r2SCAN+rVV10 gives As substituting for Se (site 5 of 6) in MgCdSe2 (P3m1) (1 in 24) (remark: doubtful: the moment doesn't fit the electron count, so bands are partly filled on this k-mesh) a net spin magnetisation per cell of 0.778 μB and a maximum atom-resolved spin moment of 0.364 μB.

DFT (r2SCAN) predicts that a slab cut parallel to the (112̄0) plane of PbTe (thickness ≈ 11 Å, Ge substituted for the outermost Pb) has an ionization potential (IP) of 4.76 eV.

DFT (r2SCAN) predicts that Rh_Cu in trigonal Cu₂Al₃ (P3̄m1, No. 164) (1 in every 18 substituted) has a DOS near EF (about ±0.4 eV) of 0.223 states/eV per atom.

DFT (PBEsol) gives orthorhombic VF₃ (Pnma, No. 62) a volume per atom of 13.1 A^3/atom. Measurements on VF3 (R-3c) find a volume of 12.95 Å³/atom (diffraction).

OFR2 gives rhombohedral Ba₂Pt₂Al (R3̄m, No. 166) a DOS near EF (about ±0.2 eV) of 0.703 states/eV per atom.

DFT-LDA predicts that N_P (site 2 of 2) in orthorhombic GaAl₅P₃Sb₃ (Pmm2, No. 25) (1 in every 6 substituted) (remark: doubtful: it includes the strain energy of another functional's geometry) has a substitutional energy of -0.40 eV.

DFT (PBEsol) gives the tetragonal SrPdNiSb₂(100) surface (P4/nmm, No. 129) (6.8 Å thick film) a workfunction of 3.96 eV.

DFT (r2SCAN) gives Nb_Co in cubic VCo₃ (Pm3̄m, No. 221) (16.7% Nb doping) a DOS near EF (about ±0.4 eV) of 0.899 states/eV per atom.

PET-OMat-S (machine-learned potential) predicts that the tetragonal ZrTiNbN₃(110) surface (I4mm, No. 107) (6.6 Å thick film) has a surface energy γ of 0.98 J/m2.

rev-vdW-DF2 gives the tetragonal Ca₃AgIn₂(110) surface (P4/mmm, No. 123) (7.8 Å thick film) (remark: doubtful: it includes the strain energy of another functional's geometry) a surface energy γ of 0.76 J/m2.

r2SCAN-L gives trigonal Rb₂NaIrCl₆ (P3̄m1, No. 164) a hole eff. mass (directional harmonic avg.) of 3.500 mₑ.

LAK predicts that trigonal Rb₄AlIn₃Bi₄H₄ (P3m1, No. 156) (remark: doubtful: it includes the strain energy of another functional's geometry) has an E_f of -0.35 eV per atom.

PBEsol+DMFT predicts that Pt2Co4NiAl7 (Pm) has a largest screened d-shell local moment in the paramagnetic phase of 0.377 μB, a maximum equal-time d-shell moment of 1.349 μB and a quasiparticle mass renormalisation of 1.607.

DFT (r2SCAN) predicts that the tetragonal TiV₃(100) surface (P4/nmm, No. 129) (6.0 Å thick film) has a surface energy γ of 2.45 J/m2.

CHGNet 0.3.0 (machine-learned potential) predicts that orthorhombic Ni₂BiSbO₈ (Imm2, No. 44) has a speed of sound (shear waves, polycrystal) of 2.221 km s⁻¹ and a ΘD (elastic) of 328.0 K.

r2SCAN+rVV10 predicts that Rh_Cu in delafossite YCuO₂ (R3̄m, No. 166) (1 in every 7 substituted) has a net spin magnetisation per cell of 2 μB and a maximum atom-resolved spin moment of 1.377 μB.

rVV10 gives SnPt2S2Se4 (C2/m) (remark: doubtful: the average over energy may be far from the value at the Fermi level itself, and can even change the other way) a DOS near EF (about ±0.4 eV) of 0.166 states/eV per atom.

MS-B86bl gives a slab cut parallel to the (110) plane of Zr₂NbIn (thickness ≈ 12 Å, Sn substituted for the outermost In) a workfunction of 4.16 eV.

DFT (r2SCAN) gives Sc10FeRu (P-1) a speed of sound (shear waves, polycrystal) of 3.085 km s⁻¹ and a ΘD (elastic) of 365.1 K.

HSEsol gives the (101) surface of Rb2TeBr6 (I4/m) (6.2 Å film) a calculated band-gap energy of 3.09 eV. When bulk Rb2TeBr6 (Fm-3m) is measured, the band gap is 2.19 eV (experimental optical value tabulated in a review).

HISS predicts that the tetragonal Ca₄In₂O(001) surface (I4₁/amd, No. 141) (13.7 Å thick film) (remark: doubtful: it includes the strain energy of another functional's geometry) has a surface energy γ of 0.80 J/m2.

SOGGA gives the beta-UCdO₄(010) surface (10.6 Å thick film) an E_vac − E_CBM of 4.59 eV.

EAM (force field) gives Pt8PdAl2 (C2/m) (remark: without LO-TO splitting) a highest-frequency Γ mode without LO–TO splitting of 291 cm^-1.

DFT (PBEsol) predicts that the tetragonal Pt₂Ni(001) surface (I4/mmm, No. 139) (22.0 Å thick film) has a mean nearest-neighbour distance of 2.580 Å, a slab thickness between the outermost nuclei of 19.94 Å and a smallest interatomic separation of 2.559 Å.